DFT results

Si(CN2)2 (Pn-3m) by r2SCAN+rVV10 -> atomic volume 20.9 Å3/atom
In24HfSi23O72 (P312), no spin by DFT-r2SCAN -> atomic volume 13.5 Å3/atom
In3Al8Sb13 (#1), no spin by HSEsol -> atomic volume 30.7 Å3/atom
TlCu4Te3 (Pmmm), no spin by DFT-r2SCAN -> atomic volume 28.0 Å3/atom
BaCa2Ga2Al3 (P63/mmc) by r2SCAN+rVV10 -> atomic volume 24.0 Å3/atom
chalcopyrite CaGeN2 by HSE06+D3 -> atomic volume 12.7 Å3/atom
La3Pd3Zn8 (Immm) by DFT-r2SCAN -> atomic volume 19.1 Å3/atom
Y4Ir2Cl (#166) by r2SCAN+D4 -> atomic volume 26.5 Å3/atom
WNi3 (#59) by r2SCAN+rVV10 -> atomic volume 11.5 Å3/atom
gamma-trititanium pentoxide by r2SCAN+rVV10 -> atomic volume 10.6 Å3/atom [experimental value: volume = 10.68 Å³/atom (300 K, diffraction)]
MgMo2O2(PO4)2 (P1) by r2SCAN+U -> atomic volume 12.5 Å3/atom
CaAl2Si2-type BaMg2As2 by r2SCAN+rVV10 -> atomic volume 26.7 Å3/atom